Simulation summary

Task: estimate the r2SCAN result for Pt<sub>2</sub>Ti<sub>5</sub>B<sub>8</sub> (Pmmm).
Answer: volume 9.9 Å³ per atom

Task: estimate the r2SCAN result for Er2O2(CN2) (P-3m1).
Answer: volume 13.4 Å³ per atom

Q: What does r²SCAN+rVV10 give for AgNa<sub>2</sub>Sb (Cmcm)?
A: The volume is 25.7 Å³ per atom.
Experimentally, it has a volume of 26.50 Å³/atom (diffraction).

Q: What does HSE06 give for Cd2PoSe (I-42d)?
A: The volume is 33.5 Å³ per atom.